Computed values

When Rh₇Ga (Fm3̄m, No. 225) (+1.6% strain applied along the [001] axis) is calculated with r2SCAN+rVV10+SOC, the volume is 14 Å³/atom. When KAlSnO4 (I-4) is calculated with SOGGA11, the formation energy is -1.8 eV/atom. We ran r2SCAN meta-GGA on SrTiPd₂Al (I4̄m2, No. 119) (same cell size and shape as SrScPd₂Al) and found that its density of states within about 0.2 eV of the Fermi level is 1.170 states/eV per atom, its Drude plasma energy (mean over directions) is 2.847 eV, its Drude plasma energy (in the basal plane) is 3.260 eV, its Drude plasma energy (along c) is 1.747 eV, its resistivity times mean free path, ρλ (mean over directions) is 16.05 10⁻¹⁶ Ω m² and its resistivity times mean free path, ρλ (in the basal plane) is 12.63 10⁻¹⁶ Ω m². When HfTiMoCu (P4mm) (on the lattice of HfTiMoPd) is calculated with HSE06 hybrid DFT, the lowest optical phonon at the zone centre (negative if imaginary) is 81.70 cm⁻¹. Experiment gives unstrained Sb2Te3 (R-3m) a volume of 31.24 Å³/atom (diffraction). We ran SCAN+rVV10 on rhombohedral diantimony tritelluride (-0.8% strain applied along the [11̄00] axis) and found that its volume is 32 Å³/atom. We ran r2SCAN meta-GGA on Mg₃Y₂O₆ (R3m, No. 160) and found that its formation energy is -3.2 eV/atom. We ran DFT (PBEsol) on LiGeP (R3m, No. 160) and found that its formation energy is -0.2 eV/atom. When Ca₂CuZn₆ (P3̄m1, No. 164) is calculated with HSE06 hybrid DFT, the volume is 19 Å³/atom. When Cu₃InRh₂O₆ (C2/m, No. 12) is calculated with DFT (PBEsol), the electron effective mass is 0.67 m_e. Experimentally, BAs (F-43m) has a band gap of 1.8 eV (approximate value). We ran HLE17 on w-boron monoarsenide and found that its computed band gap is 1.9 eV. We ran HSE06 hybrid DFT on Mg₄Sc₄ZnAg (Cmmm, No. 65) (remark: without LO-TO splitting) and found that its highest zone-center phonon is 258 cm-1. We ran HSE06 hybrid DFT on W₄AlB (I422, No. 97) and found that its computed band gap is 0.0 eV.